{"formula": "Zn3As2", "sg": "P-4m2", "xc": "DFT-HSE06", "formation energy from the elements [eV per atom]": -0.20, "experiment": "Zn3As2 (phase not stated): formation enthalpy = -32.2 kcal/mol (298 K)"}
{"formula": "SrMnIrO₆", "sg": "P312", "xc": "r²SCAN+U", "theoretical density [g/cm3]": 5.97, "E_hull (compound itself excluded from the hull) [meV atom⁻¹]": -39}
{"formula": "Co₂NiGa martensite", "case": "double counting: fixed, kelvin: 600", "xc": "PBEsol+DMFT at 600 K with a fixed double counting, paramagnetic", "calculated paramagnetic-phase band gap from dynamical mean-field theory [eV]": 0.0, "m*/m_band (DMFT)": 2.2, "Sommerfeld coefficient γ per formula unit from DMFT [mJ/(mol K²)]": 53.3, "largest long-time local moment (z component, paramagnetic DMFT) [μB]": 0.8, "largest unscreened (instantaneous) local moment along one axis within DMFT [μB]": 1.59}
{"formula": "LaSeS", "sg": "P2₁/c", "xc": "DFT-r2SCAN", "high-frequency dielectric constant ε_∞ (r2SCAN)": 11.01}
{"formula": "Zr2Rh2PbBi", "sg": "P-4m2", "xc": "DFT-r2SCAN", "calculated band-gap energy [eV]": 0.00}
{"formula": "CaFe₂As₂", "sg": "I4/mmm", "xc": "DFT-r2SCAN", "incompressibility [GPa]": 62}
{"formula": "Cr₂Ru₂C", "sg": "P-3m1", "case": "without spin polarization", "xc": "DFT-r2SCAN", "incompressibility [GPa]": 306}
{"formula": "EuNi₂P₂", "sg": "I4/mmm", "xc": "DFT-PBE", "calculated band-gap energy [eV]": 0.00, "experiment": "band gap = 0 eV (a metal, no gap)"}
{"formula": "CsAgF₅", "sg": "P4/nmm", "xc": "DFT-r2SCAN", "calculated minimum direct energy gap [eV]": 0.23}
{"formula": "Ca4Mg4Fe3H22", "sg": "P-43m", "xc": "DFT-r2SCAN", "magnetization M [μ_B/atom]": 0.00}
{"formula": "ScZnAl", "sg": "Cmcm", "xc": "DFT-r2SCAN", "theoretical density [g/cm3]": 4.42, "cohesive energy [eV per atom]": 3.50, "total density of states (TDOS) at E_F [per eV per atom]": 0.64}
{"formula": "Cs₂ZnSi₂As₄", "sg": "P4₂/mcm", "xc": "r²SCAN+rVV10", "formation energy from the elements [eV per atom]": -0.33}
{"formula": "TlYO₂Cl₂", "sg": "Pmmn", "xc": "DFT-r2SCAN", "V/N [Å³/atom]": 20.2}
{"formula": "ScIn₂Sn", "sg": "I4/mmm", "case": "without spin polarization", "xc": "DFT-r2SCAN", "shear modulus [GPa]": 37, "E [GPa]": 93}
{"formula": "Cs₂AgPdBr₅", "sg": "P4/mmm", "xc": "r²SCAN+rVV10", "formation energy from the elements [eV per atom]": -1.18}
{"formula": "CuNi(OH)₂F₂", "sg": "Fdd2", "xc": "DFT-r2SCAN", "theoretical density [g/cm3]": 4.63, "E_hull (compound itself excluded from the hull) [meV atom⁻¹]": 8, "cohesive energy [eV per atom]": 4.02}
{"formula": "LiBePO₄", "sg": "Pc", "xc": "DFT-HSE06", "formation energy from the elements [eV per atom]": -2.61}
{"formula": "K₅Au₄O₈F", "sg": "P4/m", "xc": "DFT-r2SCAN", "V/N [Å³/atom]": 15.9}
{"formula": "Sr₄FeOSe₄", "sg": "R-3m", "xc": "DFT-r2SCAN", "theoretical density [g/cm3]": 4.63, "E_hull (compound itself excluded from the hull) [meV atom⁻¹]": 97, "cohesive energy [eV per atom]": 4.57}
{"formula": "Ba₅Re₂N₈", "sg": "P-4", "xc": "DFT-PBE", "V/N [Å³/atom]": 21.7}
{"formula": "Ni₃ScO₃N", "sg": "Pm-3m", "xc": "DFT-r2SCAN", "magnetization M [μ_B/atom]": 0.00}
{"formula": "LaNi2Si5", "sg": "P4mm", "xc": "DFT-r2SCAN", "incompressibility [GPa]": 129}
{"formula": "Cu3AlS4", "sg": "Pmn21", "xc": "DFT-HSE06", "calculated band-gap energy [eV]": 0.00}
{"formula": "CuAl₂O₄", "sg": "I4₁/amd", "xc": "DFT-r2SCAN", "formation energy from the elements [eV per atom]": -2.52, "experiment": "CuAl2O4 (Fd-3m): formation enthalpy = -1823 kJ/mol, or -2.6984 eV/atom (298 K)"}